Calculated properties

Task: estimate the HSE result for TbLiO$_{2}$ (space group No. 62) (remark: 4f levels left out).
Answer: calculated bandgap 6.24 eV

Task: estimate the r2SCAN+rVV10 result for La$_{4}$PS$_{3}$ (space group No. 139).
Answer: calculated bandgap 0.00 eV

Q: What does HSE give for Be$_{2}$SrN$_{2}$ (space group No. 140)?
A: The calculated bandgap is 3.07 eV.

Q: What does LDA give for Ta5Ge3B (space group P63/mcm)?
A: The calculated bandgap is 0.00 eV.

Task: estimate the an optimally tuned hybrid with spin-orbit coupling result for InAl2N3 (space group Cmc21).
Answer: calculated bandgap 3.86 eV

Experiment gives Mg3V2O8 (Cmce) an optical gap of 3.85 eV (fundamental absorption boundary, optical absorption).
Q: What does HSE give for magnesium orthovanadate (space group No. 64)?
A: The calculated bandgap is 5.10 eV.

Experiment gives CuAlS2 (I-42d) a band gap of 3.49 eV (chalcopyrite, direct).
Task: estimate the DD-r2SCANH with spin-orbit coupling result for chalcopyrite copper aluminium disulphide.
Answer: calculated bandgap 3.47 eV

Q: What does HSE give for Pd2S3 (space group Pmmn)?
A: The calculated bandgap is 1.07 eV.

Task: estimate the r2SCAN0 result for Ca16CoSi7O32 (space group P1).
Answer: calculated bandgap 4.51 eV

Q: What does G0W0 with spin-orbit coupling give for GaNb(PO4)2(SO4) (space group Cc)?
A: The calculated bandgap is 5.58 eV.

Task: estimate the G0W0 with spin-orbit coupling result for BiLiGe$_{3}$Te$_{5}$ (space group No. 160).
Answer: calculated bandgap 0.53 eV

Task: estimate the HSE result for orthorhombic barium lead oxide.
Answer: calculated bandgap 0.53 eV

Task: estimate the HSE result for WEr$_{2}$O$_{6}$ (space group No. 13) (remark: 4f levels left out).
Answer: calculated bandgap 4.84 eV

Task: estimate the HSE result for β-dizinc pyrophosphate (space group No. 12).
Answer: calculated bandgap 5.89 eV

Task: estimate the HSE result for Sr$_{4}$BaO$_{5}$ (space group No. 12).
Answer: calculated bandgap 4.39 eV

Task: estimate the r2SCAN+U result for In$_{2}$Co$_{3}$O$_{8}$ (space group No. 12).
Answer: calculated bandgap 0.00 eV

Task: estimate the HSE result for BaCs$_{4}$Cl$_{6}$ (space group No. 167).
Answer: calculated bandgap 6.26 eV

Q: What does DD-r2SCANH with spin-orbit coupling give for GaMgAgSe$_{3}$ (space group No. 20)?
A: The calculated bandgap is 2.41 eV.

Task: estimate the HSE result for CaCs$_{2}$I$_{4}$ (space group No. 139).
Answer: calculated bandgap 4.79 eV

Task: estimate the r²SCAN result for CeLiRbO$_{3}$ (space group No. 63).
Answer: calculated bandgap 2.56 eV

Q: What does r²SCAN give for Ag$_{24}$S$_{8}$ClF$_{7}$ (space group No. 146)?
A: The calculated bandgap is 0.90 eV.

In the lab, In2CuLiSe4 (alloy, I-42d) shows a band gap of 1.5 eV.
Task: estimate the an optimally tuned hybrid with spin-orbit coupling result for In$_{2}$CuLiSe$_{4}$ (space group No. 82).
Answer: calculated bandgap 2.07 eV

Q: What does r²SCAN give for PtMg$_{2}$Ge (space group No. 194)?
A: The calculated bandgap is 0.00 eV.

Task: estimate the an optimally tuned hybrid with spin-orbit coupling result for Be$_{3}$BaO$_{4}$ (space group No. 190).
Answer: calculated bandgap 7.12 eV

Q: What does DD-RSH-CAM with spin-orbit coupling give for In$_{4}$Se$_{3}$S (space group No. 194)?
A: The calculated bandgap is 1.68 eV.

Q: What does r2SCANh give for SrCa15Ge16N32 (space group I-4)?
A: The calculated bandgap is 4.07 eV.

Task: estimate the HSE result for InLiSiO$_{4}$ (space group No. 62).
Answer: calculated bandgap 5.08 eV

As measured, Bi2Te2Se (R-3m) has a band gap of 0.3 eV (kawazulite, rhombohedral tetradymite-type, single crystal, 295 K, infrared reflectance with Kramers-Kronig analysis).
Task: estimate the HSE result for tetradymite-type Bi$_{2}$Te$_{2}$Se.
Answer: calculated bandgap 0.76 eV

Q: What does r2SCAN+rVV10 give for Na3LiTeO5 (space group P-1)?
A: The calculated bandgap is 3.16 eV.

Q: What does r²SCAN give for BeZr$_{2}$Si (space group No. 11)?
A: The calculated bandgap is 0.00 eV.

Task: estimate the r²SCAN result for Th$_{2}$C$_{2}$Te (space group No. 15).
Answer: calculated bandgap 0.00 eV

Task: estimate the HSE result for Pr3Si2S8Cl (space group C2/c) (remark: 4f levels left out).
Answer: calculated bandgap 3.76 eV